Simulation summary

In experiments on BiFeO3 (rhombohedrally distorted perovskite, R3c), the ordered moment is 4.11 μB (single crystal, for Fe). BiFeO3 in P4mm was studied in PBE+U, where its maximum local spin moment equals 4.092 Bohr magnetons. YFeO3 in R3c was studied in PBEsol+U, where its maximum local spin moment equals 3.829 Bohr magnetons.